MACE-MPA-0 (machine-learned potential) predicts that orthorhombic AlB₂Ni₂ in Cmmm, #65 has a volume of 9.3 Å³/atom.
SevenNet-0 (machine-learned potential) gives monoclinic O₈Si₃Ti in P2/m, #10 a volume of 8.7 Å³/atom.
SevenNet-l3i5 (machine-learned potential) predicts that trigonal Ca₃O₁₄Sc₃Sn₂Ta in P321, #150 (at 12 GPa) has a volume of 13.0 Å³/atom.
PET-OMAD-S (machine-learned potential) predicts that D022 TaPd3 in I4/mmm (at 5 GPa) has a volume of 14.6 Å³/atom. When TaPd3 (I4/mmm) at ambient pressure is measured, the volume is 15.01 Å³/atom (diffraction).
r2SCAN gives tetragonal AsBOTa in P4/nmm, #129 a volume of 13.3 Å³/atom.
HSE06 gives orthorhombic Co₂MoSi₃Ti₃ in Amm2, #38 ((001) in-plane biaxial strain of -1%) a volume of 13.1 Å³/atom.
LDA gives RbAgSiF6 in P312 a volume of 15.5 Å³/atom.
PBEsol predicts that cubic Co₄PtTi in F4̄3m, #216 has a volume of 11.9 Å³/atom.
r2SCAN predicts that manganese aluminum boride MAB phase (ε_[001] = +1%, uniaxial) has a volume of 9.0 Å³/atom. Measurements on unstrained Mn2AlB2 (Cmmm) find a volume of 9.35 Å³/atom (diffraction).
r2SCAN gives PbHg3SeTe3 in Pmm2 a volume of 36.7 Å³/atom.
rev-vdW-DF2 gives hexagonal PoTi in P6₃/mmc, #194 a volume of 24.2 Å³/atom. In experiments on it, the volume is 22.66 Å³/atom (diffraction).
r2SCAN+D3(BJ) gives trigonal ordered Ga₀.₈₇₅Al₀.₁₂₅S in P3m1, #156 a volume of 21.5 Å³/atom.
rVV10 gives NpO2F2 in R-3m a volume of 15.4 Å³/atom.
r2SCAN+D3(BJ) predicts that triclinic NaC₉H₇O₇ in P1̄, #2 (ε_[001] = -1.5%, uniaxial) has a volume of 9.6 Å³/atom. In the lab, unstrained NaC9H7O7 (P-1) shows a volume of 10.08 Å³/atom (296 K, diffraction).
MACE-MPA-0 (machine-learned potential) gives LiTaPt2 in P4/mmm a volume of 15.0 Å³/atom.
r2SCAN gives Ca8Li6AlCd in Cmmm a volume of 30.0 Å³/atom.